First-principles data

Rh14Pt11Sn3 (space group C2/m, No. 12); DFT (r2SCAN); cell volume per atom: 15.0 A^3/atom
Li4Ca2MgSi2N6 (space group C2/m); DFT (r2SCAN); cell volume per atom: 10.7 A^3/atom
Hf4SeS (space group P4mm); DFT (r2SCAN); cell volume per atom: 20.0 A^3/atom
PtCuAu6 (space group Fm-3m); DFT (r2SCAN); cell volume per atom: 16.6 A^3/atom
K2Cu2ThS4 (space group C2/m, No. 12); hybrid DFT (HSE06); cell volume per atom: 23.4 A^3/atom
strontium metatantalate (space group P-31m, No. 162); r2SCANh; cell volume per atom: 14.4 A^3/atom; vs experimental value: SrTa2O6 (Pnma): volume 13.12 Å³/atom (diffraction)
KNaBa7Al12O24Te (space group Pm, No. 6); DFT (r2SCAN); cell volume per atom: 19.6 A^3/atom
lanthanum tritelluride (space group P21/m, No. 11); r2SCAN+D4; cell volume per atom: 36.2 A^3/atom
Na4CuCl5 (space group P3m1, No. 156); DFT (r2SCAN); cell volume per atom: 21.6 A^3/atom
Zr5Al3N (space group P63/mcm, No. 193); DFT (r2SCAN); cell volume per atom: 18.4 A^3/atom
Re4MnC3 (space group P-6m2, No. 187); DFT (r2SCAN); cell volume per atom: 10.8 A^3/atom
Ti2Te3S (space group Pm, No. 6); r2SCAN+rVV10; cell volume per atom: 25.8 A^3/atom
Ti18O17N13 (space group Amm2, No. 38); DFT (r2SCAN); cell volume per atom: 11.4 A^3/atom
ditantalum carbide (space group R-3m, No. 166); DFT (r2SCAN); cell volume per atom: 13.8 A^3/atom; vs experimental value: Ta2C (P-3m1): volume 13.77 Å³/atom (293 K, diffraction)
Ni16CoSi7O32 (space group Cm, No. 8); r2SCAN+U; cell volume per atom: 10.2 A^3/atom
Pm2SiO4Se (space group Pbcm, No. 57); DFT (r2SCAN); cell volume per atom: 15.1 A^3/atom